According to PBE+D3(BJ), a (112̄0)-oriented surface of MgZn₂O₃ in P3m1 (8.1 Å thick film) has a theoretical lowest direct bandgap of 1.750 eV. As measured, MgZn2O3 (alloy, P63mc) has a band gap of 3.99 eV (film, optical transmission).
According to PBE, a (010)-oriented surface of PtNiGe₂ in P2₁/c (11.9 Å thick film) has a mean density of states in a window of roughly ±0.2 eV centred on EF of 0.352 states/eV per atom.